Measurements on Na2LiGaAs2 (Cmce) find a volume of 20.82 Å³/atom (diffraction).
Q: What does MACE-MPA-0 (machine-learned potential) give for Na2LiGaAs2 (space group Cmce)?
A: The volume is 21.3 Å³/atom.

Q: What does PET-OMat-S (machine-learned potential) give for ordered Zr0.5Ti0.5Si (space group Pmn2_1)?
A: The lowest optical phonon at the zone centre (negative if imaginary) is 156.2 cm⁻¹.

Task: estimate the DFT (LDA) result for a 2D slab of ordered GaSe0.5S0.5 (space group P3m1) (1 monolayer) (remark: doubtful).
Answer: ionization energy 6.30 eV

Q: What does DFT-PBEsol give for the (11-20) face of ordered Ta0.5Nb0.5N (space group P-6m2) (thickness t = 8.8 Å)?
A: The surface energy is 3.34 J/m2.